CoHfNiSi$_2$ (space group I$\bar{4}$m2, #119) by GGA-PBE -> net magnetic moment 0.1 μB per atom
MnSb, (10$\bar{1}$0)-cut slab, film thickness ~10 Å by r²SCAN -> net magnetic moment 1.8 μB per atom
CrO$_4$Ta (space group Pmn2$_1$, #31), (100) slab, thickness t = 7.6 Å by GGA-PBEsol -> net magnetic moment 0.5 μB per atom
L12 AlFe3 (space group Pm-3m), (111) surface, 4.2 Å film by GGA-PBEsol -> net magnetic moment 1.8 μB per atom
β-BFe by LDA -> net magnetic moment 0.6 μB per atom [expt.: net moment = 0.55 μB/atom (from magnetic isotherms, on a polycrystal)]
Se$_2$V (space group P$\bar{3}$m1, #164) by vdW-DF-cx (remark: not the ground state) -> net magnetic moment 0.2 μB per atom
Pt$_3$V (space group Pm$\bar{3}$m, #221), (111) slab, thickness t = 9.1 Å by GGA-PBE -> net magnetic moment 0.2 μB per atom
Cs$_2$F$_3$H$_3$Mn (space group Fmm2, #42) by GGA-PBEsol -> net magnetic moment 0.3 μB per atom
L12-ordered Fe$_3$Pt, (111) slab, thickness t = 6.4 Å by GGA-PBEsol -> net magnetic moment 2.2 μB per atom
AlCrMnSb (space group P2$_1$, #4) by GGA-PBE -> net magnetic moment 0.8 μB per atom
Br$_6$FeV (space group R3, #146) by HSE (remark: not the ground state) -> net magnetic moment 0.9 μB per atom
Heusler Co$_2$FeIn (space group Fm$\bar{3}$m, #225), (110) slab, thickness t = 8.3 Å by GGA-PBE -> net magnetic moment 1.3 μB per atom
CoMg$_4$Ni (space group C222, #21) by RPBE -> net magnetic moment 0.2 μB per atom
CoIr$_2$ (space group P$\bar{3}$m1, #164), (0001) slab, thickness t = 12.7 Å by PW91 (remark: doubtful) -> net magnetic moment 0.6 μB per atom
Co, (0001)-cut slab, ca. 12 Å thick, outermost cobalt exchanged for iridium by GGA-PBE -> net magnetic moment 1.2 μB per atom
Co$_2$Fe, (001)-cut slab, approximately 8 Å in thickness, {0001}-oriented with respect to the parent hexagonal axes by WC -> net magnetic moment 1.9 μB per atom
CoCrSi$_2$ (space group P2$_1$, #4), (001) slab, thickness t = 4.5 Å by GGA-PBEsol -> net magnetic moment 0.7 μB per atom
FePt4Co2Ni (space group P-4m2) by WC -> net magnetic moment 1.0 μB per atom
Heusler Co$_2$MnSi, (110) slab, thickness t = 7.8 Å by LDA -> net magnetic moment 1.0 μB per atom
CCo$_2$Ir$_2$ (space group P4/mmm, #123) by PW91 -> net magnetic moment 0.8 μB per atom
NiCr2Se4 (space group Fd-3m) by GGA-PBE (remark: doubtful) -> net magnetic moment 0.6 μB per atom
CoCu (space group P$\bar{3}$m1, #164), (10$\bar{1}$0) slab, thickness t = 8.7 Å by RPBE -> net magnetic moment 0.8 μB per atom
MnZn (space group Pm-3m), (110) surface, 12.7 Å film by GGA-PBE (remark: not the ground state) -> net magnetic moment 1.6 μB per atom
CrSiTe$_3$, atomically thin sheet by HSE -> net magnetic moment 0.6 μB per atom